How well do first-principles methods describe Li8GeO6 (P63cm)?

Lattice constant c: calculated: GGA-PBEsol 10.71 Å; LDA 10.51 Å | measured: 10.722 Å (diffraction)
Lattice constant a: calculated: GGA-PBEsol 5.483 Å; LDA 5.386 Å | measured: 5.501 Å (diffraction)
Volume: calculated: rigid-ion Morse (force field) 9.583 Å³/atom; PET-OMat-S (machine-learned potential) 9.552 Å³/atom; r²SCAN 9.23 Å³/atom; PET-OMAD-S (machine-learned potential) 9.259 Å³/atom; MACE-MPA-0 (machine-learned potential) 9.747 Å³/atom; MACE-MPA-0+D3(BJ) (machine-learned potential) 9.332 Å³/atom; PET-MAD-S 1.6 (machine-learned potential) 9.211 Å³/atom; GGA-PBEsol 9.296 Å³/atom; LDA 8.797 Å³/atom | measured: 9.37 Å³/atom (diffraction)